{"formula": "TiTlAg3S4", "sg": "P-43m, cubic", "xc": "DFT-PBEsol", "low-frequency dielectric constant": 9.3}
{"formula": "AlB7N8", "sg": "P3m1, trigonal", "case": "-1% biaxial strain parallel to (0001)", "xc": "DFT-r2SCAN", "lowest optical phonon frequency at Γ (imaginary shown as negative) [cm⁻¹]": 133.8, "lattice thermal conductivity at 300 K, averaged over x, y and z [W/mK]": 289.6, "κL perpendicular to c at 300 K [W/mK]": 371.3, "lattice thermal conductivity κL along c at 300 K [W/mK]": 126.1, "average lattice thermal conductivity of the isotopically pure crystal at 300 K [W/mK]": 393.9}
{"formula": "Bi2Ba2O2Te2S", "sg": "C2/m, monoclinic", "xc": "SevenNet-0 (machine-learned potential)", "mean atomic volume [Å³ per atom]": 29.1}
{"formula": "ordered Ga0.25Al0.75N", "sg": "Amm2, orthorhombic", "case": "-1% biaxial strain parallel to (001)", "xc": "DFT-PBEsol", "remark": "without LO-TO splitting", "highest-frequency Γ mode without LO–TO splitting [cm⁻¹]": 725}
{"formula": "NaIn2I3", "sg": "Immm", "xc": "DFT-HSE06", "computed minimum direct band gap [eV]": 2.497}
{"formula": "lanthanum cobaltite (LaCoO3)", "sg": "Imma, orthorhombic", "case": "using the LaAlO3 cell parameters", "xc": "DFT-PBEsol", "total magnetic moment per atom [Bohr magnetons per atom]": 0.23, "observed": "LaCoO3 (perovskite, pseudocubic): saturation moment per atom 0.7 μB (10 K, per Co, at 25 kOe in plane; epitaxial film, tensile-strained on SrTiO3/Si(100), SQUID magnetometry)"}
{"formula": "Ca4SbAs", "sg": "P4/mmm", "xc": "DFT-HSE06", "mean atomic volume [Å³ per atom]": 31.0}
{"formula": "RuPt3", "sg": "Cmmm", "xc": "TPSS", "density of states within about 0.2 eV of the Fermi energy [states/eV per atom]": 1.551, "mean carrier speed at the Fermi energy [10⁵ m/s]": 3.062}
{"formula": "RhRb4O4", "sg": "C2/m, monoclinic", "xc": "SCAN+rVV10", "total magnetic moment per atom [Bohr magnetons per atom]": 0.33}
{"formula": "B3AlN3As", "sg": "Pm", "xc": "r2SCAN-L", "ΔEf [eV/atom]": -0.58}
{"formula": "Na2CuGaF6", "sg": "C2/m", "xc": "DFT-r2SCAN", "lowest optical phonon frequency at Γ (imaginary shown as negative) [cm⁻¹]": 16.35, "mean electronic dielectric constant ε∞": 2.099, "static refractive index n(0) averaged over directions": 1.449}
{"formula": "YAgTiS4", "sg": "Imma", "xc": "DFT-PBEsol", "mean atomic volume [Å³ per atom]": 21.2}
{"formula": "CuLi5O4", "sg": "C2/m, monoclinic", "case": "-1% biaxial strain parallel to (100)", "xc": "DFT-r2SCAN", "lowest optical phonon frequency at Γ (imaginary shown as negative) [cm⁻¹]": 253.2}
{"formula": "In2Pt", "sg": "I4/mcm, tetragonal", "xc": "N12", "remark": "doubtful", "density of states within about 0.2 eV of the Fermi energy [states/eV per atom]": 0.372}
{"formula": "Ni2VTiSi4", "sg": "P4/mmm, tetragonal", "xc": "PET-OMat-S (machine-learned potential)", "mean atomic volume [Å³ per atom]": 12.4}
{"formula": "In2Te", "sg": "R-3m, rhombohedral", "case": "at 2 GPa", "xc": "MACE-MPA-0 (machine-learned potential)", "lowest optical phonon frequency at Γ (imaginary shown as negative) [cm⁻¹]": 46.37}
{"formula": "TiCrSiC3", "sg": "P3m1, trigonal", "xc": "DFT-PBEsol", "density of states within about 0.2 eV of the Fermi energy [states/eV per atom]": 0.417, "electron spin polarization in an energy window around EF [%]": 13.09, "G_VRH [GPa]": 36.03, "Hill-averaged Young's modulus [GPa]": 101.7, "elastic tensor component C11 [GPa]": 314.3, "elastic tensor component C12 [GPa]": 136.6}
{"formula": "Al2O3", "sg": "Cmc21", "case": "+2% biaxial strain in the (001) plane", "xc": "DFT-r2SCAN", "remark": "without LO-TO splitting", "highest-frequency Γ mode without LO–TO splitting [cm⁻¹]": 1030, "observed": "unstrained Al2O3 (corundum, R-3c): highest zone-centre phonon 751 cm⁻¹ (ceramic, Raman backscattering)"}
{"formula": "Al5Si", "sg": "Cmmm, orthorhombic", "xc": "WC", "density of states within about 0.2 eV of the Fermi energy [states/eV per atom]": 0.401}
{"formula": "RhIr2Fe", "sg": "I-4m2, tetragonal", "case": "at 4 GPa", "xc": "DFT-PBEsol", "computed energy gap [eV]": 0.00}
{"formula": "silicon phosphide (SiP)", "sg": "R-3m, rhombohedral", "xc": "r2SCAN+D3(BJ)", "lattice parameter along the a axis [angstrom]": 3.516, "unit-cell parameter c [angstrom]": 22.61, "mass density [g/cm3]": 2.430, "avg. NN distance rNN [angstrom]": 2.255, "shortest distance between silicon and a neighbouring atom [angstrom]": 2.255, "observed": "SiP (Cmc21): density 2.4 g/cm³ (powder)"}
{"formula": "ordered Ba0.25Ca0.75O", "sg": "P63/mmc, hexagonal", "xc": "DFT-HSE06", "computed energy gap [eV]": 3.43}
{"formula": "LiTa2", "sg": "P21/m, monoclinic", "xc": "r2SCAN+SOC", "density of states within about 0.2 eV of the Fermi energy [states/eV per atom]": 1.037}
{"formula": "KNa2PS4", "sg": "I-42m, tetragonal", "xc": "PET-OMat-S (machine-learned potential)", "incompressibility [GPa]": 23}
{"formula": "AgCuAl2O4", "sg": "P-6m2", "case": "+1% biaxial strain in the (0001) plane", "xc": "DFT-r2SCAN", "E_strain [meV/atom]": 2.227, "avg. in-plane stress (+ = tension) [GPa]": 3.693}
{"formula": "AlCuNiTa", "sg": "F-43m, cubic", "xc": "WC", "density of states within about 0.2 eV of the Fermi energy [states/eV per atom]": 0.481, "mean carrier speed at the Fermi energy [10⁵ m/s]": 4.385}
{"formula": "GaSn2Zr", "sg": "I4/mmm, tetragonal", "xc": "DFT-PBEsol", "ΔEf [eV/atom]": -0.31}
{"formula": "CuMnAs", "sg": "P4/nmm", "case": "-1% biaxial strain in the (001) plane", "xc": "MS-B86bl", "remark": "not the ground state", "density of states within about 0.2 eV of the Fermi energy [states/eV per atom]": 0.521, "electron spin polarization in an energy window around EF [%]": -17.70, "largest atomic spin magnetic moment [μB]": 3.391, "observed": "CuMnAs (tetragonal Cu2Sb type, P4/nmm): ordered moment 3.6 μB (film, for Mn, 300 K, neutron diffraction)"}
{"formula": "Cu2NiSc3", "sg": "Cmmm, orthorhombic", "case": "at 2 GPa", "xc": "DFT-r2SCAN", "remark": "without LO-TO splitting", "highest-frequency Γ mode without LO–TO splitting [cm⁻¹]": 249}
{"formula": "SnInZn", "sg": "P4/nmm, tetragonal", "xc": "DFT-HSE06", "remark": "doubtful: it relaxed to a cell whose proportions differ from the given one's by over 8%; without LO-TO splitting", "highest-frequency Γ mode without LO–TO splitting [cm⁻¹]": 143}
{"formula": "Mn2FeCo3Si6", "sg": "C2/m", "xc": "DFT-r2SCAN", "polycrystalline transverse sound velocity [km/s]": 3.968, "Debye temperature derived from elastic moduli [K]": 607.8}
{"formula": "PdNbTiZr", "sg": "Cmm2, orthorhombic", "xc": "DFT-HSE06", "computed energy gap [eV]": 0.00}